Calculated properties

Q: What does r2SCAN+rVV10 give for samarium(III) oxide (Sm2O3) [Immm, no. 71]?
A: The shear modulus is 40 GPa and the elastic modulus (E) is 108 GPa.
Measurements on Sm2O3 (C2/m) find a shear modulus of 54.8 GPa (polycrystal, room-temperature moduli extrapolated linearly to zero porosity) and a Young's modulus of 150 GPa (polycrystal, fit of published measurements to zero porosity and 0 degC).

Task: estimate the RPBE result for a (100)-oriented surface of Co2FeMn [P4/mmm, no. 123].
Answer: RPBE adsorption energy of H -0.64 eV, RPBE adsorption energy of S -2.32 eV and RPBE adsorption energy of H relative to that of S 1.68 eV

Q: What does r2SCAN+D4 give for NbTaSe [P4/nmm, no. 129]?
A: The mass density is 10.27 g cm⁻³, the energy above the convex hull of competing phases is -9 meV atom⁻¹ and the density of states at the Fermi energy is 0.59 per eV per atom.

Q: What does r2SCAN give for α-lithium metaaluminate [R-3m, no. 166]?
A: The heat of formation is -3.0 eV per atom.
Experiment gives LiAlO2 (P41212) a formation enthalpy of -1190 kJ/mol (298 K, Kubaschewski's thermochemical tables).

Task: estimate the r2SCAN result for Nb4SnBa6O18 [R-3m, no. 166].
Answer: cell volume per atom 14 Å³ per atom

Task: estimate the RPBE result for a (110)-oriented surface of Be2RhNi [Fm-3m, no. 225] (slab: large).
Answer: adsorption energy of CO calculated with the RPBE functional -1.577 eV

Q: What does derived from a search for surface states (r2SCAN) give for BeTe [F-43m]?
A: The semi-local surface gap normalised to the bulk value, E_g,surf/E_g,bulk is 85 %.

Task: estimate the the study of doping limits (r2SCAN, against HSE06's band edges) result for La4CaSi3O13 [P63, no. 173].
Answer: n-type doping limit below the conduction band minimum 1.21 eV

Q: What does r2SCAN give for Zr12Si3O32PF [P1, no. 1] (spin polarisation off)?
A: The heat of formation is -3.5 eV per atom.

Task: estimate the the study of adsorption in HSE06 (starting from r2SCAN's structures) result for a (010)-oriented surface of wurtzite-stannite copper cadmium germanium sulfide [Pmn21, no. 31].
Answer: HSE06 ΔE_ads(H) 1.19 eV

Q: What does r2SCAN+rVV10 give for MgGe64 [P-43m, no. 215]?
A: The cell volume per atom is 23 Å³ per atom.

Task: estimate the r2SCAN result for a (031)-oriented surface of Ni6Mo2P3 [Pmmn, no. 59] (spin polarisation off).
Answer: surface energy σ 2.1 J/m2

Q: What does HSEsol give for Ag7CuGa8Te8S8 [P1]?
A: The bandgap calculated with spin–orbit coupling (SOC) is 1.48 eV, the mass density is 5.59 g cm⁻³ and the energy above the convex hull of competing phases is 39 meV atom⁻¹.

Q: What does r2SCAN give for NiNbB2 [Pnma, no. 62]?
A: The magnetic moment is 0.0 μB per atom.

Q: What does r2SCAN give for CaPd3Au2 [P6/mmm]?
A: The heat of formation is -0.5 eV per atom.

Task: estimate the r2SCAN result for a (171)-oriented surface of Au3Ag3Li [Cmmm, no. 65].
Answer: surface energy σ 0.9 J/m2

Task: estimate the r2SCAN result for a (21-31)-oriented surface of Ga4Ni2Lu3 [P-6, no. 174] (spin polarisation off).
Answer: surface energy σ 1.5 J/m2

Task: estimate the r2SCAN+rVV10 result for ordered Sn0.5Ge0.5Te [Pm, no. 6].
Answer: magnetic moment 0.0 μB per atom

Task: estimate the r2SCAN result for CuPrSi [P63/mmc, no. 194].
Answer: cell volume per atom 21 Å³ per atom
In experiments on CuPrSi (P63/mmc), the volume is 20.35 Å³/atom (diffraction).

Q: What does r2SCAN give for a neutral N vacancy in Zr2ZnN [Cmcm] (N-rich)?
A: The energy of formation is 4.2 eV.

Q: What does RPBE give for a (100)-oriented surface of Pd3Te4 [C2/m, no. 12]?
A: The RPBE adsorption energy of O is 1.945 eV, the adsorption energy of OOH calculated with the RPBE functional is 4.22 eV and the E_ads(O) − E_ads(OOH) (RPBE) is -2.28 eV.

Task: estimate the r2SCAN result for Sn2Ni4Ca [I4/mcm, no. 140].
Answer: mass density 7.48 g cm⁻³, energy above the convex hull of competing phases -20 meV atom⁻¹, cohesive energy E_c 4.18 eV per atom and density of states at the Fermi energy 0.57 per eV per atom

Q: What does r2SCAN give for HgZnGeS4 [I-4]?
A: The computed electronic band gap is 1.7 eV.

Task: estimate the r2SCAN result for ordered AuIn0.5Al0.5 [P21/m, no. 11].
Answer: shear modulus 22 GPa and elastic modulus (E) 61 GPa